Calculations on BBaTe3 [P1, #1] with GGA-PBEsol yield a VRH shear modulus G of 8.06 GPa, a VRH Young's modulus of 21.47 GPa, a ν_H of 0.331, a longitudinal acoustic velocity (polycrystalline average) of 2.490 km/s and a polycrystalline transverse sound velocity of 1.250 km/s.
Calculations on AgFRaS [P4/nmm, #129] with r²SCAN yield a volume of 22 Å³/atom.
With PET-OMat-S (machine-learned potential), we obtain for YAlSi [Cmcm] a volume of 22 Å³/atom. Experiment gives it a volume of 19.57 Å³/atom (diffraction).
Calculations on ScB3As4 [P-4m2] with HSE06 yield a density of states within about 0.2 eV of the Fermi energy of 0.364 states/eV per atom.